Benchmark for C5H6Br2N2O2 (Pnma)

Volume: calculated: r2SCAN+rVV10 11.42 Å³/atom | lab: 12.37 Å³/atom (291 K, diffraction)